Computed values

Crystal	Space group	System	measured	Theory	Remark	Result
bismuth tungstate	Aea2	[001] axis strained uniaxially by +0.8%	-	HSE06@PBE	-	calculated E$_g$ 3.45 eV
HfTi3O8	P2/m	-1.5% biaxial strain in the (001) plane	-	SevenNet-0 (machine-learned potential)	-	strain-induced change in total energy 4.387 meV/atom; average of the two in-plane principal stresses (tension taken as positive) -4.188 GPa
Al$_8$Se$_5$S$_3$	P3m1	-	-	PET-OMat-S+D3(BJ) (machine-learned potential)	-	shear modulus (VRH average) 18.08 GPa; aggregate Young's modulus Y (VRH) 45.35 GPa; elastic stiffness coefficient c$_{11}$ 96.33 GPa; elastic stiffness coefficient c$_{12}$ 29.35 GPa; elastic stiffness coefficient c$_{13}$ 9.65 GPa; elastic stiffness coefficient c$_{33}$ 32.42 GPa
GaAlNP	R3m	-	-	PET-OMat-S (machine-learned potential)	-	average volume per atom 15.4 Å^3/atom
Na2MgC2O6	R-3	at 2.5 GPa	Na2MgC2O6 (R-3) at ambient pressure: volume 10.54 Å³/atom (diffraction)	PBE	-	average volume per atom 10.5 Å^3/atom
YFeTe$_3$	Pm$\bar{3}$m	-	-	AM05	-	electronic DOS in a window of about ±0.2 eV centered on the Fermi energy 1.393 states/eV per atom; spin polarization near the Fermi level -62.20 %; maximum atom-resolved spin moment 2.389 μ_B
Bi$_4$Sb$_2$Te$_9$	C2/m	[010] axis strained uniaxially by -4.5%	-	PBE+D3(BJ)	-	maximum distance from Te to its first-shell neighbors 3.228 angstrom; average lateral strain 1.475 %
WMoS4	P-6m2	at 6 GPa	-	PBE+D3(BJ)	-	lowest optical phonon frequency at Γ (imaginary shown as negative) 49.18 cm^-1; mean clamped-ion dielectric constant 13.44; n$_∞$ (orientational average) 3.667
ZrSe	P63/mmc	-	-	PBE	-	density 7.044 g/cm^3; average nearest-neighbor distance 2.760 angstrom; unit cell dimension a 3.525 angstrom; cell parameter along the c axis 7.459 angstrom; ⟨d⟩ from the Zr site to its 6 NNs 2.760 angstrom
LuAl3O6	R3	-1.6% uniaxial strain along [1-100]	-	r2SCAN	-	electron effective mass 0.40 m₀
alpha-molybdenum trioxide	-	[100] axis strained uniaxially by +1%	unstrained MoO3 (Pnma): band gap 2.9 eV	HSE06@PBE	-	calculated E$_g$ 3.32 eV
zinc-blende gallium arsenide	F$\bar{4}$3m	[110] axis strained uniaxially by +1.6%	unstrained GaAs (F-43m): highest zone-centre phonon 267.5 cm⁻¹ (zone-centre TO phonon)	GFN1-xTB (tight binding)	without LO-TO splitting	highest optical phonon frequency at Γ 213 cm^-1
MgCd$_2$ZnO$_4$	Cm	[100] axis strained uniaxially by -2.25%	-	B3LYP	-	calculated E$_g$ 2.30 eV
Sc$_2$WN$_2$O$_2$	P$\bar{6}$m2	-	-	PBEsol	-	average volume per atom 12.0 Å^3/atom
vanadium(III) oxychloride	Pmmn	+2.25% (001) biaxial strain, out-of-plane dimension fixed	-	HSE06+D3(BJ)	-	net magnetic moment μ 0.67 μB/atom
chromium nitride	I4/mmm	-	CrN (phase not stated): ordered moment 2.4 μB (for Cr, 77 K)	PBEsol	-	maximum atom-resolved spin moment 2.069 μ_B